{"formula": "tetragonal Ba2FeHgS4", "sg": "No. 123", "xc": "PBEsol", "theoretical band gap [eV]": 0.0}
{"formula": "CuAu-ordered Ga2AsP", "sg": "P-4m2", "case": "-1.5% biaxial strain in the (001) plane", "xc": "GW (G0W0@LDA)", "theoretical band gap [eV]": 1.5, "measured": "unstrained Ga2AsP (alloy, F-43m): band gap 2.0 eV (300 K)"}
{"formula": "orthorhombic K2NbO6Sb", "sg": "No. 25", "case": "biaxially strained by -3% in the (100) plane", "xc": "PBEsol", "theoretical band gap [eV]": 1.3}
{"formula": "γ-TiH", "sg": "P42/mmc", "case": "-1.5% biaxial strain in the (001) plane", "xc": "LDA (VWN)", "theoretical band gap [eV]": 0.0}
{"formula": "Ga5AlN6", "sg": "P3m1", "case": "+1.2% biaxial strain in the (0001) plane", "xc": "r2SCAN", "theoretical band gap [eV]": 2.7}
{"formula": "cubic barium stannate", "case": "uniaxial strain ε = -0.5% along [111]", "xc": "PBE0@PBE", "theoretical band gap [eV]": 3.3, "measured": "unstrained BaSnO3 (perovskite, Pm-3m): band gap 3.1 eV"}
{"formula": "2H-silicon carbide", "sg": "No. 186", "case": "initial structure: wurtzite", "xc": "mBJ", "theoretical band gap [eV]": 3.3, "measured": "band gap 3.2 eV (2H)"}
{"formula": "trigonal BInN2", "sg": "No. 156", "xc": "rev-vdW-DF2", "theoretical band gap [eV]": 0.8}
{"formula": "tetragonal BaBr2Na4S2", "sg": "No. 123", "xc": "GW (G0W0@PBE)", "theoretical band gap [eV]": 3.9}
{"formula": "monoclinic Cd2MgO6Zn3", "sg": "No. 8", "case": "biaxially strained by +2.4% in the (100) plane", "xc": "mBJ", "theoretical band gap [eV]": 2.3}
{"formula": "rhombohedral Co2LaSi", "sg": "No. 166", "xc": "PBEsol", "theoretical band gap [eV]": 0.0}
{"formula": "rhombohedral BeS4Zn3", "sg": "No. 160", "xc": "PBE0", "theoretical band gap [eV]": 4.6}
{"formula": "tetragonal MoTe4Ti", "sg": "No. 123", "case": "biaxially strained by +1.5% in the (001) plane", "xc": "HSE06", "theoretical band gap [eV]": 0.0}
{"formula": "monoclinic Al6Ni2Ti3W", "sg": "No. 10", "xc": "PBEsol", "theoretical band gap [eV]": 0.0}
{"formula": "SnGe2Si3N8", "sg": "Pm", "case": "-2% uniaxial strain along [010]", "xc": "PBEsol", "theoretical band gap [eV]": 2.4}
{"formula": "cubic Au2CdY", "sg": "No. 225", "xc": "AM05", "theoretical band gap [eV]": 0.0}
{"formula": "In2Ga3AlP6", "sg": "Cm", "xc": "LDA", "theoretical band gap [eV]": 0.0}
{"formula": "wurtzite gallium phosphide", "sg": "No. 186", "case": "biaxially strained by -1% in the (0001) plane", "xc": "GW (G0W0@PBE)", "theoretical band gap [eV]": 2.1, "measured": "GaP (P63mc): band gap 2.19 eV (nanostructure, film, 10 K, photoluminescence excitation)"}
{"formula": "monoclinic C5GeSi5Sn", "sg": "No. 8", "case": "biaxially strained by +2% in the (001) plane", "xc": "PBEsol", "theoretical band gap [eV]": 0.0}
{"formula": "Rb", "sg": "Fm-3m", "xc": "PBEsol", "theoretical band gap [eV]": 0.0, "measured": "Rb (phase not stated): band gap 0 eV (a metal, no gap)"}
{"formula": "rhombohedral AgCl2Cu", "sg": "No. 160", "xc": "MS2", "theoretical band gap [eV]": 0.4}
{"formula": "monoclinic GaInPSb", "sg": "No. 12", "case": "constrained to the GaInAsSb lattice", "xc": "PBEsol", "theoretical band gap [eV]": 0.0}
{"formula": "rhombohedral CrMo2N5Si2", "sg": "No. 160", "xc": "PBEsol", "remark": "not the ground state", "theoretical band gap [eV]": 0.0}
{"formula": "MgCdSn2O6", "sg": "R3", "xc": "PBE0@PBE", "theoretical band gap [eV]": 4.0}
{"formula": "AgNbO2S", "sg": "Ima2", "xc": "HSE06@PBE", "theoretical band gap [eV]": 2.4}
{"formula": "hexagonal GeSi", "sg": "No. 187", "case": "biaxially strained by -0.5% in the (10-10) plane", "xc": "GW (G0W0@PBE)", "theoretical band gap [eV]": 0.8, "measured": "Si0.5Ge0.5 (alloy, amorphous): optical gap 1.43 eV (film, hydrogenated a-Si,Ge:H, about 50 at.% Ge, magnetron sputtered, Tauc plot)"}
{"formula": "Ga2AlN3", "sg": "P3m1", "case": "at 12 GPa", "xc": "GLLB-SC", "theoretical band gap [eV]": 4.4, "measured": "Ga2AlN3 (alloy, P63mc): band gap 4.09 eV (film, photoluminescence peak)"}
{"formula": "hexagonal AlB2P3", "sg": "No. 187", "xc": "r2SCAN+D3(BJ)", "theoretical band gap [eV]": 0.0}
{"formula": "monoclinic AsB2N", "sg": "No. 12", "case": "biaxially strained by -3% in the (001) plane", "xc": "r2SCAN", "theoretical band gap [eV]": 0.0}
{"formula": "trigonal AlN2Y", "sg": "No. 156", "xc": "r2SCAN", "theoretical band gap [eV]": 2.0}
{"formula": "tetragonal CdAs2 (cadmium diarsenide)", "sg": "No. 98", "xc": "HSE06@PBE", "theoretical band gap [eV]": 0.9, "measured": "band gap 1.0 eV (298 K)"}
{"formula": "hexagonal MoS2Se2W", "sg": "No. 187", "case": "biaxially strained by +1% in the (0001) plane", "xc": "GW (G0W0@PBE)", "theoretical band gap [eV]": 1.1, "measured": "MoS2Se2W (alloy, P63/mmc): optical gap 1.74 eV (nanostructure, UV-Vis absorbance)"}